Simulation summary

With DFT (PBEsol), we obtain for BaLa2Zn2 (Cmmm) (lattice parameters set to BaCa2Zn2 values) a lowest ω_opt(Γ) (< 0 if imaginary) of -26.82 cm^-1. With r2SCAN meta-GGA, we obtain for Au3SnSb2 (I4/mmm) an electronic density of states near the Fermi level (within about 0.2 eV) of 0.395 states/eV per atom. With HSE06 hybrid DFT, we obtain for MnP-type VS (biaxially strained by +1% in the (001) plane) a computed VBM–CBM gap of 0.00 eV. Calculations on ordered Ba0.5Ca0.5Eu2 (P4/mmm) with r2SCAN meta-GGA yield a C13 of 11.49 GPa, a C33 of 20.88 GPa, a C44 of 11.84 GPa, a maximum spin magnetic moment on a single atom of 7.606 μ_B, a ν_H of 0.259 and a longitudinal sound velocity v_l (polycrystalline) of 2.226 km/s. Calculations on Zr3Sc2Zn (P4/mmm) with DFT-LDA yield a volume per atom of 20.2 Å3/atom. Calculations on Mn7Ir (I4/mmm) with DFT (PBEsol) (remark: doubtful; without LO-TO splitting) yield a maximum zone-center phonon frequency (no LO-TO splitting) of 307 cm^-1. With DFT-LDA, we obtain for Fe3Al2Si (P-3m1) (remark: doubtful: it includes the strain energy of another functional's geometry) a formation energy per atom of -0.46 eV per atom. With PBE0, we obtain for Rb2SrMgBi2 (P-4m2) (lattice parameters set to Cs2SrMgBi2 values) a computed VBM–CBM gap of 1.41 eV. With SCAN+rVV10, we obtain for VMo2 (I4/mmm) an electronic density of states near the Fermi level (within about 0.2 eV) of 0.489 states/eV per atom and an average v_F of 7.133 10⁵ m/s. With HSE06 hybrid DFT, we obtain for Ta4HfNb3C4 (P1) an electronic density of states near the Fermi level (within about 0.4 eV) of 0.272 states/eV per atom and a formation energy referenced to the C2/m phases of TaNbC and TaHfC of -1.050 meV atom⁻¹. Calculations on AgCuZnSiSe4 (I-4) with TASK yield a reciprocal of the direction-averaged inverse hole effective mass of 1.078 m0. With MACE-MPA-0 (machine-learned potential), we obtain for MgSn2Bi2 (Cmc21) a bulk modulus K of 30 GPa. With rMS-RPBEl, we obtain for InGa2NAs2 (Imm2) an electronic density of states near the Fermi level (within about 0.2 eV) of 0.067 states/eV per atom. With r²SCAN-L, we obtain for Sc2HfTe4 (Cmmm) a computed VBM–CBM gap of 0.00 eV. Calculations on PtAg4Sn (C2/m) with DFT-LDA (remark: doubtful) yield an electronic density of states near the Fermi level (within about 0.2 eV) of 0.303 states/eV per atom. Calculations on ZrAuGa (F-43m) with evGW@r²SCAN yield a computed VBM–CBM gap of 0.90 eV. With DFT (PBEsol), we obtain for RuNi2Cu (P-6m2) (-2.25% uniaxial strain along [1-100]) an electrical resistivity at 300 K of 9.0 micro-ohm cm. Calculations on Ti5MoSb2 (P-4m2) with DFT (PBEsol) yield a volume per atom of 16.8 Å3/atom. Calculations on KCO3 (R-3c) with DFT-LDA (remark: doubtful: the average over energy may be far from the value at the Fermi level itself, and can even change the other way) yield an electronic density of states near the Fermi level (within about 0.2 eV) of 1.078 states/eV per atom. Calculations on AgCu5 (P4/mmm) with DFT (PBEsol) yield a lowest ω_opt(Γ) (< 0 if imaginary) of 82.26 cm^-1. With DFT (PBEsol), we obtain for TlScF6 (R-3) (at 10 GPa) (remark: without LO-TO splitting) a maximum zone-center phonon frequency (no LO-TO splitting) of 590 cm^-1. With PBEsol0, we obtain for ZnGa2Se2 (R-3m) a volume per atom of 26.0 Å3/atom. Calculations on CsZn4BiAs2 (P4/mmm) (+2% [001] uniaxial strain) with HISS yield a volume per atom of 25.8 Å3/atom. With HSE06 hybrid DFT, we obtain for LaAgZnAl2 (I-4m2) an electronic density of states near the Fermi level (within about 0.2 eV) of 0.341 states/eV per atom, a G_VRH of 45.13 GPa, a VRH Young's modulus of 112.8 GPa, a C11 of 140.1 GPa, a C12 of 29.90 GPa and a C13 of 54.17 GPa. Calculations on Ca2GeO4 (Ama2) with DFT (PBEsol) yield a reciprocal of the direction-averaged inverse hole effective mass of 1.236 m0, a G_VRH of 33.04 GPa, a VRH Young's modulus of 87.92 GPa, a ν_H of 0.330 and a longitudinal sound velocity v_l (polycrystalline) of 5.778 km/s. With HSE06 hybrid DFT, we obtain for K2GaYO4 (P2/m) (on the lattice of K2GaInO4) (remark: without LO-TO splitting) a maximum zone-center phonon frequency (no LO-TO splitting) of 592 cm^-1. When CuAlTe2 (I-42d) is measured, the band gap is 2.06 eV. Calculations on chalcopyrite CuAlTe2 with PBEsol+D3 yield a computed VBM–CBM gap of 1.10 eV. Calculations on Co8Sn (I4/mmm) with DFT (PBEsol) yield an electronic density of states near the Fermi level (within about 0.2 eV) of 0.992 states/eV per atom, a spin polarization ratio near the Fermi energy of -55.23 %, a G_VRH of 93.23 GPa, a VRH Young's modulus of 243.2 GPa, a C11 of 330.0 GPa and a C12 of 129.0 GPa. Calculations on KZn2BSe3Cl2 (R32) with DFT (PBEsol) yield a formation energy per atom of -0.78 eV per atom. With r2SCAN meta-GGA, we obtain for BaSI (Immm) a volume per atom of 39.9 Å3/atom. With HSE12s, we obtain for Sn3S2Se4 (P-3m1) a computed lowest direct band-gap energy E_dir of 1.810 eV. With GAM, we obtain for SrRu2O6 (P-31m) (biaxially strained by -1.6% in the (10-10) plane) a volume per atom of 13.9 Å3/atom.